DFT results

trigonal LiCuVF₆ [P312, #149] by r²SCAN (remark: doubtful) => volume 10.5 Å³/atom
monoclinic C₂₀F₁₈ [C2, #5] by HSE06+D3 => volume 11.6 Å³/atom
tetragonal TaTiCo₂ [P4/mmm, #123] by r²SCAN => volume 13.5 Å³/atom
cubic Cs₃AsF₆ [Fm-3m, #225] by WC => volume 22.3 Å³/atom
monoclinic Co₈Pd₃ [C2/m, #12] by EAM (force field) => volume 12.4 Å³/atom
rhombohedral MnAuF₆ [R-3, #148] by MACE-MPA-0 (machine-learned potential) (remark: doubtful: it relaxed to a cell whose proportions differ from the given one's by over 8%) => volume 16.1 Å³/atom
monoclinic PdSnSe₄ [C2/m, #12], C2/m starting geometry by rev-vdW-DF2 => volume 24.1 Å³/atom
Gd2S3-type Y₂O₃ by HSE => volume 12.7 Å³/atom; vs experiment: Y2O3 (Ia-3): volume 14.89 Å³/atom (diffraction)